Computed values

## Pt₂BeZn [P4/mmm]
DFT-r2SCAN results
volume: 12.8 Å³ per atom

## Rb2Pb2Si4O11 [P-1]
DFT-r2SCAN results
remark: without LO-TO splitting
highest zone-center phonon: 1154 cm⁻¹

## BaGeP₂S₆ [P2₁]
r²SCAN+rVV10 results
remark: without LO-TO splitting
highest zone-center phonon: 653 cm⁻¹

## Li19Nb3Ru2Te6 [P4mm], wavelength: 633, thickness: 10
PBEsol, from the optical spectrum results
plasma energy of the free electrons: 2.01 eV

## Ti2Ru3Sb2 [R3m], temperature: 300
Boltzmann equation in PET-MAD (on a structure that the potential relaxed and DFT didn't) results
free path beyond which half of the heat is carried at 300 K by the Boltzmann equation in a learned potential: 53.8 nm

## CaRh₃B₂ [P6/mmm]
DFT-r2SCAN results
volume: 13.0 Å³ per atom
lab value: volume 12.98 Å³/atom (diffraction)

## YIrP [Pnma]
r²SCAN, for the best-conducting or the mean polarisation results
remark: above a zero of ε1 at 0.71 eV that is too damped to count
energy of the lowest plasmon for the best-conducting or the mean polarisation: 18.85 eV

## Li₂FeInO₄ [Pm]
r²SCAN, at 0 K, by one route results
spontaneous polarisation: 79.4 μC/cm²

## SrAuAl [Imm2]
DFT-r2SCAN results
formation energy: -0.64 eV per atom

## GeAs2S [Pmn21]
r²SCAN+rVV10, averaged at 300 K results
mean hole mass: 0.44 mₑ

## TlPb2S2F [I4/mmm]
rev-vdW-DF2 results
density: 7.65 g/cm³

## CsScBr3 [P63/mmc]
r²SCAN+rVV10 results
least plasma energy over polarisations: 0.81 eV
share of sunlight that a flat surface absorbs: 80 %
plasmonic quality −ε1/ε2 at 633 nm: 0.00
reflectance at 633 nm: 6 %

## Na₃YIn₂O₆ [C2/m]
DFT-HSE06 results
magnetic moment: 0.00 μB per atom

## Ba₂AlSi₃ [P6̄m2]
anisotropic Eliashberg theory in PBEsol results
superconducting temperature by anisotropic Eliashberg theory: 7.8 K

## Li₂ZnSe₂ [P2/m]
r²SCAN+rVV10 results
lowest optical vibration: 52 cm⁻¹
highest vibration at Γ, with the longitudinal shift: 413 cm⁻¹
total width of the hyperbolic ranges: 208 cm⁻¹

## Lu2Cd3Sn3 [R-3m]
DFT (LDA) results
density: 9.93 g/cm³
states at Fermi level: 0.43 per eV per atom

## MoSi2-type Ti₂Zn
DFT-r2SCAN results
magnetic moment: 0.00 μB per atom

## Bi₂S₃ [P3̄m1]
DFT-HSE06 results
calculated band gap: 1.39 eV
lab value: Bi2S3 (phase not stated): band gap 1.3 eV (direct, approximate)

## rutile VO2 [P42/mnm]
DFT-r2SCAN results
formation energy: -2.62 eV per atom
lab value: formation enthalpy -713 kJ/mol (tetragonal)

## Cu₂AgAu₇AlO₂ [P3m1]
r²SCAN+rVV10 results
magnetic moment: 0.00 μB per atom

## BaPb₄S₅ [R3̄m]
r²SCAN+rVV10 results
formation energy: -1.01 eV per atom

## HgCd [P4/mmm]
anisotropic Eliashberg theory in PBEsol results
superconducting temperature by anisotropic Eliashberg theory: 2.4 K
lab value: HgCd (tetragonal, I4/mmm): superconducting temperature 1.77 K

## NiHfS₂ [P3m1]
DFT-HSE06 results
calculated least direct gap: 1.21 eV

## Fe₆GaAs [P6̄m2]
DFT-r2SCAN results
formation energy: -0.05 eV per atom

## Nb₂PTe₂ [R3̄m], wavelength: 633, thickness: 10
r²SCAN+rVV10, for the best-conducting or the mean polarisation results
energy of the lowest plasmon for the best-conducting or the mean polarisation: 19.58 eV

## Zr₃AlN [Cmcm]
DFT-r2SCAN results
formation energy: -1.09 eV per atom

## HfSiSe [P4/nmm]
PBEsol, harmonic results
lowest optical phonon at Γ (negative if imaginary) by PBEsol: 96 cm⁻¹
highest phonon at Γ without the LO shift by PBEsol: 334 cm⁻¹
lowest phonon among the waves that double the cell (negative if imaginary) by PBEsol: 58 cm⁻¹
most imaginary phonon (negative, or 0 if there is none) by PBEsol: 0 cm⁻¹
top of the phonon spectrum by PBEsol: 392 cm⁻¹
mean phonon frequency by PBEsol: 205 cm⁻¹

## Cs₃VS₄ [Pnma]
r²SCAN+rVV10 results
formation energy: -1.45 eV per atom

## CaMgIn₆ [Fm3̄m]
DFT-r2SCAN results
volume: 25.0 Å³ per atom

## CdSb₂O₄ [C2/m]
DFT-HSE06 results
calculated band gap: 3.37 eV

## LiAg₃O₂ [Ibam]
DFT-r2SCAN results
electron effective mass: 1.12 electron masses

## Sr₃Pd₂ [P4/mbm]
DFT-r2SCAN results
density: 5.25 g/cm³
energy above competing phases: 41 meV/atom
cohesive energy: 3.21 eV/atom
states at Fermi level: 0.21 per eV per atom